* PbLa$_{3}$Te$_{4}$ (Pm-3m): DFT (LDA) (remark: doubtful) energy of mixing ΔE$_{mix}$ (reference states: LaTe and PbTe, both in space group Fm-3m) 36.13 meV atom⁻¹
* Rb2PtC2 (P-3m1): DFT-PBEsol density ρ 5.035 g cm⁻³, average nearest-neighbor distance 2.156 Å, lattice parameter a 5.350 Å, lattice parameter c 5.189 Å, mean distance between the rubidium site and the 9 closest atoms 3.372 Å; vs lab value: a = 5.369, c = 5.224 Å (diffraction)
* YScN$_{2}$ (R3m): r²SCAN+rVV10 cell volume per atom 16 Å^3/atom
* D022 tantalum trialuminide (I4/mmm): vdW-DF2 (remark: doubtful: it includes the strain energy of another functional's geometry) formation energy -0.3 eV/atom; vs lab value: formation enthalpy -26.1 kcal/mol (298 K)